DFT results

Q: What does DFT-r2SCAN give for a (221) slab of cubic Ho3Tl intermetallic (Pm-3m, no. 221)?
A: The surface energy is 1.1 J/m2.

Q: What does DFT-r2SCAN give for AlZr4N3 (P63/mmc)?
A: The crystal elongation from the Wulff construction is 1.25, the Wulff shape flatness is 1, the fraction of the Wulff shape covered by the predominant {hkl} family is 50 %, the weighted surface energy of the Wulff shape is 1.94 J/m2, the formation energy of a 5-nanometer particle is -1.363 eV/atom and the sphericity (Wulff construction) is 0.93.

Q: What does DFT-r2SCAN give for orthorhombic Ta2NbC3 (tantalum niobium carbide) (Immm, no. 71)?
A: The bulk modulus K is 330 GPa.

Q: What does r2SCAN+rVV10 give for Tl2PbHfSe4 (C2/c)?
A: The average volume per atom is 28 Å3/atom.
When Tl2PbHfSe4 (C2/c) is measured, the volume is 27.82 Å³/atom (296 K, diffraction).